Calculated properties

| formula | space group | system | lab value | method | remark | result |
|---|---|---|---|---|---|---|
| MnP-type palladium monosilicide | - | - | - | PBEsol | - | electronic DOS in a window of about ±0.2 eV centered on the Fermi energy 0.255 states/eV per atom |
| tantalum monoboride (TaB) | Fm$\bar{3}$m | (001) surface plane, 9.2 Å film | - | PBE | - | mean nearest-neighbour distance 2.250 Å; vertical distance between the film's topmost and bottommost nuclei 7.189 Å; minimum atomic pair distance r$_{min}$ 2.209 Å |
| Li$_3$Ga$_2$ | R$\bar{3}$m | (0001) surface plane, 4.6 Å film | - | r2SCAN | - | electronic DOS in a window of about ±0.2 eV centered on the Fermi energy 0.545 states/eV per atom |
| 2H-gallium(II) sulfide | - | 2D sheet, 3 layers | - | PBE+D3(BJ) | - | mean nearest-neighbour distance 2.356 Å; thickness between the outermost atoms 20.19 Å; mean interlayer distance 7.761 Å |
| InGaAlAs$_3$ | Imm2 | (100) surface plane, 8.2 Å film | - | PBEsol+D3 | - | ionization energy 5.0 eV |
| VFeSb | F-43m | (110) surface, 4.1 Å film | - | WC | doubtful | work function φ 4.1 eV |
| CuAl$_4$ | Immm | (110) surface plane, 9.0 Å film | - | PW91 | - | calculated VBM–CBM gap 0.0 eV |
| HfSSe | P3m1 | 2D sheet, 2 layers | - | HSE06@PBE | doubtful | ionization energy 6.2 eV |
| TiNb$_3$Al$_2$C$_2$ | P3m1 | neutral vacant titanium site, 32-atom cell | - | PBE | - | electronic DOS in a window of about ±0.4 eV centered on the Fermi energy 0.386 states/eV per atom |
| Mn$_2$PdNi | P4/mmm | - | - | vdW-DF-C09 | - | electronic DOS in a window of about ±0.2 eV centered on the Fermi energy 0.608 states/eV per atom; average Fermi velocity 4.266 10⁵ m/s; spin polarization near the Fermi level -47.32 %; largest atomic spin magnetic moment 3.611 μ_B |
| rock-salt LaSb | Fm-3m | - | a = 6.475 Å (NaCl type) | PBEsol | - | lattice parameter along the a axis 6.452 Å |
| perovskite potassium trifluorozincate | - | neutral fluorine self-interstitial, 35-atom cell | - | r2SCAN | - | net spin magnetisation per cell 1 μ_B; largest atomic spin magnetic moment 0.079 μ_B |
| SnZnSSe | P3m1 | - | - | r2SCAN | - | calculated VBM–CBM gap 1.4 eV |
| PbBr2 | Cmce | sheet, 1 layer | - | LDA | - | CBM depth below vacuum 4.6 eV |
| In$_2$Al$_2$P$_3$As | Pm | - | - | PBEsol | - | lattice parameter along the a axis 7.000 Å; cell parameter along the b axis 4.044 Å; lattice parameter c 7.019 Å |
| ZrMoN2 | P-6m2 | Hf substituting for Zr, 25% Hf | - | PBEsol | - | electronic DOS in a window of about ±0.4 eV centered on the Fermi energy 0.528 states/eV per atom |
| Nowotny–Juza lithium zinc phosphide | - | - | volume 16.08 Å³/atom (diffraction) | LDA | - | V/N 15 Å3/atom |
| Ge$_2$SiN$_4$ | P2$_1$/m | (010) surface plane, 6.0 Å film | - | PET-MAD-S 1.6 (machine-learned potential) | - | surface formation energy 2.4 J/m² |
| ordered Si$_{0.5}$Ge$_{2.5}$N$_4$ | I$\bar{4}$ | neutral vacant germanium site (site 1 of 2), 28-atom cell | - | r2SCAN | - | net spin magnetisation per cell 4 μ_B; largest atomic spin magnetic moment 0.560 μ_B |
| HfPtS$_2$Se$_2$ | Pm | 2D sheet, 2 layers | - | optB88-vdW | - | energy of cleavage 0.5 J/m² |
| berndtite (tin(IV) sulfide) | P$\bar{3}$m1 | 2D sheet, 3 layers | SnS2 (P-3m1): band gap 2.27 eV (monolayer) | r2SCAN+D3(BJ) | - | calculated VBM–CBM gap 1.8 eV |
| ordered Ge$_{0.5}$Si$_{2.5}$N$_4$ | I$\bar{4}$ | carbon-for-nitrogen substitution (next to 1 Ge and 2 Si), 1 in 16 | - | PBE | - | net spin magnetisation per cell 1 μ_B; largest atomic spin magnetic moment 0.229 μ_B |
| BaLaCuBO$_5$ | P4bm | indium-for-copper substitution, 1 in 4 | - | PET-OMAD-S (machine-learned potential) | - | substitution energy -1.2 eV |
| SnGeSeTe | R3m | (11$\bar{2}$0) surface plane, 4.2 Å film | - | HSE03 | - | CBM depth below vacuum 3.7 eV |
| Cu$_2$HgSiSe$_4$ | I$\bar{4}$ | gallium-for-silicon substitution, 1 in 4 | - | SevenNet-l3i5+D3(BJ) (machine-learned potential) | - | substitution energy -0.4 eV |
| aluminum tribromide (AlBr$_3$) | C2/m | 2D sheet, 3 layers | - | PBE+D3(BJ) | - | ionization energy 6.9 eV |
| hexagonal Na3Bi | P63/mmc | (0001) surface, 14.4 Å film | - | PBE | - | CBM depth below vacuum 2.7 eV |
| ordered Ba$_{0.5}$Sr$_{0.5}$F$_2$ | R$\bar{3}$m | - | - | PBE | - | E$_{form}$ -3.9 eV atom⁻¹ |
| Ag4Cu3Al | Pmm2 | Cd substituting for Ag (next to 10 Ag and 2 Cu), 25% Cd | - | r2SCAN+D4 | - | electronic DOS in a window of about ±0.4 eV centered on the Fermi energy 0.296 states/eV per atom |
| ZrSeTe | P3m1 | - | - | r2SCAN | doubtful: it includes the strain energy of another functional's geometry | E$_{form}$ -1.3 eV atom⁻¹ |
| Hf$_4$Ni$_4$SiGe$_3$ | P$\bar{4}$3m | - | - | MACE-MPA-0 (machine-learned potential) | - | bulk modulus B$_0$ 153 GPa |
| ilmenite-type MgSnO3 | R-3 | (11-20) surface, 10.7 Å film | - | HSE06 | - | ionization energy 7.8 eV |